DFT results

Q: What does PET-OMat-S (machine-learned potential) give for Fe3Mn [R-3m] (remark: without LO-TO splitting)?
A: The ω_max(Γ) is 323 cm^-1.

Task: estimate the MACE-MPA-0+D3(BJ) (machine-learned potential) result for In6As5Sb [P3m1] (remark: without LO-TO splitting).
Answer: ω_max(Γ) 221 cm^-1

Task: estimate the PBEsol result for CdK2GeO4 [I-4] (remark: without LO-TO splitting).
Answer: ω_max(Γ) 720 cm^-1

Task: estimate the r2SCAN result for CdIn2SrCl6 [R3] (remark: without LO-TO splitting).
Answer: ω_max(Γ) 263 cm^-1

Task: estimate the rev-vdW-DF2 result for ZnAs2F12 [P-1] (remark: without LO-TO splitting).
Answer: ω_max(Γ) 726 cm^-1

Task: estimate the SevenNet-0 (machine-learned potential) result for La2NiP [Pnma] (remark: without LO-TO splitting).
Answer: ω_max(Γ) 263 cm^-1

Task: estimate the MACE-MPA-0 (machine-learned potential) result for AgSrO2 [Cmmm] (remark: without LO-TO splitting).
Answer: ω_max(Γ) 401 cm^-1

Task: estimate the PET-OMAD-S (machine-learned potential) result for SnInSc4C2 [P-6m2] (remark: without LO-TO splitting).
Answer: ω_max(Γ) 519 cm^-1

Q: What does PET-OMAD-S (machine-learned potential) give for ZrNbV4 [Cm] (remark: without LO-TO splitting)?
A: The ω_max(Γ) is 321 cm^-1.

Q: What does PBEsol give for Al4NiPt2 [R-3m] (remark: without LO-TO splitting)?
A: The ω_max(Γ) is 337 cm^-1.

Task: estimate the MACE-MPA-0 (machine-learned potential) result for CdZnRh8Mg6 [Cmmm] (remark: without LO-TO splitting).
Answer: ω_max(Γ) 290 cm^-1

Task: estimate the HSE06 result for GaCoMg [P4/nmm] (remark: without LO-TO splitting).
Answer: ω_max(Γ) 306 cm^-1

Q: What does r2SCAN give for a two-dimensional crystal of ZrSn2S6 (remark: without LO-TO splitting)?
A: The ω_max(Γ) is 354 cm^-1.

Q: What does PBEsol give for ReNa3O4 [Imm2] (remark: without LO-TO splitting)?
A: The ω_max(Γ) is 891 cm^-1.

Task: estimate the PET-OMat-S (machine-learned potential) result for Cr3Nb2N5 [P-6m2] (remark: without LO-TO splitting).
Answer: ω_max(Γ) 609 cm^-1

Q: What does PET-OMat-S (machine-learned potential) give for Ru2YLaCSi2 [Cm] (remark: without LO-TO splitting)?
A: The ω_max(Γ) is 826 cm^-1.

Task: estimate the HSE06+D3(BJ) result for C2Cl4N3P [Cmcm] (at a pressure of 2 GPa) (remark: without LO-TO splitting).
Answer: ω_max(Γ) 1601 cm^-1

Q: What does Stillinger-Weber (force field) give for ZnCd3STe3 [R3m] (remark: without LO-TO splitting)?
A: The ω_max(Γ) is 341 cm^-1.

Q: What does PBEsol give for CrVNbN3 [I4mm] (remark: doubtful; without LO-TO splitting)?
A: The ω_max(Γ) is 669 cm^-1.

Q: What does PET-MAD-S 1.6 (machine-learned potential) give for Li2IrMg [I4/mmm] (remark: without LO-TO splitting)?
A: The ω_max(Γ) is 467 cm^-1.

Task: estimate the PET-OMAD-S (machine-learned potential) result for V6Ta4GeSi [P-3m1] (remark: without LO-TO splitting).
Answer: ω_max(Γ) 424 cm^-1

Task: estimate the PBEsol result for BeNaAs [P6_3/mmc] (remark: without LO-TO splitting).
Answer: ω_max(Γ) 584 cm^-1

Q: What does SevenNet-0 (machine-learned potential) give for UTlF6 [R-3] (remark: without LO-TO splitting)?
A: The ω_max(Γ) is 551 cm^-1.

Q: What does HSE06+D3 give for CO2 [P42/mnm] (at 2 GPa) (remark: without LO-TO splitting)?
A: The ω_max(Γ) is 2436 cm^-1.
In experiments on CO2 (alpha-CO2 (cubic), Pa-3), the highest zone-centre phonon is 2344 cm⁻¹ (film, 65 K, infrared transmission spectroscopy).